RuAl2 [Fddd] / M05 / calculated width of the largest electronic gap close to EF: 1.571 eV / calculated gap between the highest occupied and lowest unoccupied levels: 1.571 eV [observed: band gap = 0.3 eV (polycrystal, 95% dense, Arrhenius fit of resistivity above 500 K)]
ordered W0.5Mo0.5Se2 [R3m], Se-site P (site 4 of 4), 1-in-16 replacement / rev-vdW-DF2 / calculated width of the largest electronic gap close to EF: 0.629 eV / calculated gap between the highest occupied and lowest unoccupied levels: 0.000 eV [observed: W0.5Mo0.5Se2 (monolayer, P63/mmc): optical gap = 1.57 eV (monolayer, 300 K, photoluminescence)]
PdSi3P2 [P1], Si-site Ge (site 6 of 6), 1-in-18 replacement / hybrid DFT (HSE06) / calculated width of the largest electronic gap close to EF: 0.337 eV / calculated gap between the highest occupied and lowest unoccupied levels: 0.337 eV
Cd2SnO4 [Pbam], Se substituting for O (5-fold site), 1 in 16 / GW (G0W0@r2SCAN) / calculated width of the largest electronic gap close to EF: 1.010 eV / calculated gap between the highest occupied and lowest unoccupied levels: 1.010 eV
PbHfO3 (lead hafnium oxide) [R3m] / hybrid DFT (HSE06) / calculated width of the largest electronic gap close to EF: 4.164 eV / calculated gap between the highest occupied and lowest unoccupied levels: 4.164 eV [observed: PbHfO3 (perovskite, Pbam): band gap = 3.4 eV (optical measurement)]
YLu2TaO7 [Cmcm] / DFT (r2SCAN) / calculated width of the largest electronic gap close to EF: 3.804 eV / calculated gap between the highest occupied and lowest unoccupied levels: 3.804 eV
MgPb2SSe2 [Imm2], In substituting for Pb (site 2 of 2), 10% In / DFT (r2SCAN) / calculated width of the largest electronic gap close to EF: 0.468 eV / calculated gap between the highest occupied and lowest unoccupied levels: 0.000 eV
RbMnCl2Br [I4/mcm], neutral Rb vacancy, 40-atom cell / DD-r2SCANH / calculated width of the largest electronic gap close to EF: 4.702 eV / total magnetic moment per cell: 1 Bohr magnetons / maximum site-projected spin moment: 4.584 Bohr magnetons
Pb4S2SeTe [P4mm], Te-site I, 1-in-4 replacement / DFT-PBEsol / calculated width of the largest electronic gap close to EF: 0.375 eV / calculated gap between the highest occupied and lowest unoccupied levels: 0.000 eV
LiFeSn2O6 [C2/c] / hybrid DFT (HSE06) (remark: not the ground state) / calculated width of the largest electronic gap close to EF: 3.402 eV / calculated gap between the highest occupied and lowest unoccupied levels: 3.402 eV / maximum site-projected spin moment: 4.155 Bohr magnetons
NaGeSbO5 [C2/c], Ge-site Al, 1-in-6 replacement / DFT (r2SCAN) / calculated width of the largest electronic gap close to EF: 3.020 eV / calculated gap between the highest occupied and lowest unoccupied levels: 0.000 eV
Ga3AlP2As2 [Amm2], neutral vacancy on the P sublattice (next to 4 Ga), calculated in a cell of 32 atoms / hybrid DFT (HSE06) / calculated width of the largest electronic gap close to EF: 0.898 eV / calculated gap between the highest occupied and lowest unoccupied levels: 0.000 eV
scheelite-type zirconium orthosilicate / DD-r2SCANH / calculated width of the largest electronic gap close to EF: 6.825 eV / calculated gap between the highest occupied and lowest unoccupied levels: 6.825 eV [observed: ZrSiO4 (amorphous): band gap = 6.0 eV]
MgBeSi2As4 [I-4], Sn substituting for Si (site 2 of 2), 1 in 16 / CAM-B3LYP / calculated width of the largest electronic gap close to EF: 4.467 eV / calculated gap between the highest occupied and lowest unoccupied levels: 4.467 eV
HfZrSn2Se8 [P-3m1], Se-site As (site 2 of 4), 1-in-24 replacement / r2SCAN+D3(BJ) (remark: doubtful: the moment doesn't fit the electron count, so bands are partly filled on this k-mesh) / calculated width of the largest electronic gap close to EF: 0.324 eV / calculated gap between the highest occupied and lowest unoccupied levels: 0.000 eV
LaZr2NbO8 [I-4], neutral La interstitial, calculated in a cell of 24 atoms / DFT (r2SCAN) / calculated width of the largest electronic gap close to EF: 2.291 eV / calculated gap between the highest occupied and lowest unoccupied levels: 0.000 eV
Pb6SeTe5 [Pmmm], neutral vacancy on the Te sublattice (site 3 of 3), calculated in a cell of 24 atoms / BEEF-vdW / calculated width of the largest electronic gap close to EF: 0.313 eV / calculated gap between the highest occupied and lowest unoccupied levels: 0.313 eV
BaSrSiO4 [P2_1/m], neutral vacancy on the O sublattice (site 2 of 3), calculated in a cell of 56 atoms / hybrid DFT (HSE06) / calculated width of the largest electronic gap close to EF: 3.937 eV / calculated gap between the highest occupied and lowest unoccupied levels: 3.937 eV
ZrNCl (zirconium chloronitride), two-dimensional structure / r2SCAN+rVV10 / calculated width of the largest electronic gap close to EF: 2.258 eV / calculated gap between the highest occupied and lowest unoccupied levels: 2.258 eV
wolframite-type MgWO4 [P2/c] / HISS / calculated width of the largest electronic gap close to EF: 5.725 eV / calculated gap between the highest occupied and lowest unoccupied levels: 5.725 eV [observed: optical gap = 4.17 eV (at an unstated temperature, by ultraviolet–visible spectroscopy, on a sample made by solid-state reaction)]
Zn3GeTe2F6 [C2], neutral O interstitial, calculated in a cell of 36 atoms / hybrid DFT (HSE06) / calculated width of the largest electronic gap close to EF: 2.760 eV / calculated gap between the highest occupied and lowest unoccupied levels: 2.760 eV
RbAg3Te2 [P-3m1], neutral Te-on-Ag antisite, calculated in a cell of 36 atoms / hybrid DFT (HSE06) / calculated width of the largest electronic gap close to EF: 1.979 eV / calculated gap between the highest occupied and lowest unoccupied levels: 0.000 eV / total magnetic moment per cell: 1 Bohr magnetons / maximum site-projected spin moment: 0.279 Bohr magnetons
BaYBSe4 [P2_1/m] / r2SCANh / calculated width of the largest electronic gap close to EF: 2.268 eV / calculated gap between the highest occupied and lowest unoccupied levels: 2.268 eV
4H-carborundum, Si-site Cd (site 2 of 2), 1-in-16 replacement / DFT (LDA) / calculated width of the largest electronic gap close to EF: 1.252 eV / calculated gap between the highest occupied and lowest unoccupied levels: 0.000 eV [observed: undoped SiC (4H, P63mc): band gap = 3.2 eV (indirect)]